DFT results

| Compound | Space group | System | Theory | Remark | Average volume per atom [Å³ per atom] | measured |
|---|---|---|---|---|---|---|
| FeCuNi3 | Imm2 | - | PBEsol | - | 11 | - |
| Au2GeSe3 | Cc | - | r2SCAN | - | 26 | - |
| CuNaSe | Cmme, orthorhombic | ε_biax = +1% in the (001) plane | PBEsol | - | 24 | unstrained CuNaSe (P4/nmm): volume = 19.11 Å³/atom (diffraction) |
| PdCo3Mn | Imm2, orthorhombic | - | PBEsol | doubtful | 11 | - |